DFT results

beta-vanadia (P21/m), under uniaxial strain of -1.2% in the [100] direction; r²SCAN+D3(BJ) (remark: without LO-TO splitting); highest zone-center phonon 1104 cm-1 [measured: unstrained V2O5 (P21/m): highest zone-centre phonon = 1017 cm⁻¹ (powder, Raman spectroscopy)]
Ga2PAs (Pmn21); r2SCAN (remark: without LO-TO splitting); highest zone-center phonon 371 cm-1
FePd2Cu (P4/mmm); PET-OMat-S (machine-learned potential) (remark: without LO-TO splitting); highest zone-center phonon 240 cm-1
PbSnSeS (Pmm2), (100) biaxial strain, ε = +2%; PBEsol (remark: without LO-TO splitting); highest zone-center phonon 200 cm-1
blue gold (AuIn2), under uniaxial strain of +1.6% in the [111] direction; HSE06 (remark: without LO-TO splitting); highest zone-center phonon 118 cm-1
NbMo (Cmm2); PET-OMAD-S (machine-learned potential) (remark: without LO-TO splitting); highest zone-center phonon 239 cm-1
Ba3B2Hf3O12 (P-62m); r2SCAN (remark: without LO-TO splitting); highest zone-center phonon 1338 cm-1
trimanganese silicide (Pm-3n); HSE06 (remark: doubtful; without LO-TO splitting); highest zone-center phonon 378 cm-1